Q: What does PET-OMat-S (machine-learned potential) give for NbIr4Al in F-43m?
A: The formation energy per atom is -0.11 eV atom⁻¹.

Q: What does DFT (LDA) give for YNi4Ga2Al in R-3m (remark: doubtful: it includes the strain energy of another functional's geometry)?
A: The formation energy per atom is -0.55 eV atom⁻¹.

Task: estimate the r2SCAN+rVV10 result for Al2GaCo in Cmcm.
Answer: formation energy per atom -0.23 eV atom⁻¹

Q: What does DFT (r2SCAN) give for IrNbSr2O6 in Fm-3m?
A: The formation energy per atom is -2.64 eV atom⁻¹.

Task: estimate the r2SCAN+SOC result for SrBa2YTe4 in P2/m.
Answer: formation energy per atom -1.92 eV atom⁻¹

Task: estimate the LAK result for ZnMg2O3 in P21/m (remark: doubtful: it includes the strain energy of another functional's geometry).
Answer: formation energy per atom -2.56 eV atom⁻¹

Q: What does SCAN give for Cr2MoC in Cmcm (remark: doubtful: it includes the strain energy of another functional's geometry)?
A: The formation energy per atom is -0.03 eV atom⁻¹.

Task: estimate the DFT (LDA) result for WPtS3Se in Pm (remark: doubtful: it includes the strain energy of another functional's geometry).
Answer: formation energy per atom -0.44 eV atom⁻¹

Task: estimate the DFT-PBEsol result for Pt2CoFe in Pmmm.
Answer: formation energy per atom -0.14 eV atom⁻¹

Q: What does r2SCAN-L give for AgTi in Pm-3m?
A: The formation energy per atom is 0.14 eV atom⁻¹.
Experiment gives AgTi (P4/nmm) a formation enthalpy of -3.199 kJ/mol (powder, direct synthesis calorimetry).

Task: estimate the DFT-PBEsol result for Ta3WSi3 in R3m.
Answer: formation energy per atom 0.16 eV atom⁻¹

Task: estimate the SCAN result for Ni2CuAl4 in R-3m (remark: doubtful: it includes the strain energy of another functional's geometry).
Answer: formation energy per atom -0.57 eV atom⁻¹

Task: estimate the WC result for CaLaRu4Ge4 in P4/mmm (remark: doubtful: it includes the strain energy of another functional's geometry).
Answer: formation energy per atom -0.60 eV atom⁻¹

Q: What does DFT (r2SCAN) give for La2Pt2Pd2P3 in I-4m2?
A: The formation energy per atom is -1.27 eV atom⁻¹.

Task: estimate the MACE-MPA-0 (machine-learned potential) result for Hf2TiCrN4 in Imma (Imma order with 46% unlike pairs).
Answer: formation energy per atom -1.41 eV atom⁻¹

Task: estimate the BEEF-vdW result for Au2Ni3Ti in Cmmm.
Answer: formation energy per atom -0.22 eV atom⁻¹